Calculated properties

PBE predicts that a neutral O vacancy defect (Vac_{O}) (next to 3 Al and 1 Cu) in AlCu2InO4 (P-3m1) (supercell of 32 atoms) has a mean outward shift of the defect site's first shell of neighbours of -0.100 Å and a largest shift of a host atom of 0.467 Å. PBEsol predicts that aluminum(III) oxide (Al2O3) (R3m) has a volume of 9 Å³ per atom. As measured, Al2O3 (R-3c) has a volume of 8.48 Å³/atom (diffraction). PBEsol gives B31 nickel monosilicide(0 0 1) surface (8.3 Å thick film) a mean distance to the nearest neighbour of 2.252 Å, a distance between the film's outermost nuclei of 6.751 Å and a shortest distance between two atoms of 2.212 Å. PBE predicts that GeSi5N8 (Pm) has a lattice constant a of 7.718 Å, a lattice constant b of 2.955 Å and a lattice constant c of 7.742 Å. PBE gives Br substituting for S (site 2 of 2) in Pt2S2SeTe (P3m1) (1 in 8) a density of states within about 0.4 eV of the Fermi level of 0.336 states/eV per atom. HSE06 predicts that a freestanding sheet of tungsten(IV) sulfide (WS2) (P6_3/mmc) (layer count 3) has an ionization energy of 5.5 eV. As measured, WS2 (R3m) has an ionisation energy of 5.74 eV (film, 1 layer). r2SCAN+D3(BJ) gives a freestanding sheet of Janus SnSSe (P3m1) (1-layer-thick film) a mean distance to the nearest neighbour of 2.627 Å, a height between the outermost atoms of 3.042 Å and a lattice constant a of 3.739 Å. PBE+D3(BJ) predicts that a sheet of Hf2N2ClBr (R3m) (1 layer) has a mean distance to the nearest neighbour of 2.345 Å, a height between the outermost atoms of 6.383 Å and a lattice constant a of 3.582 Å.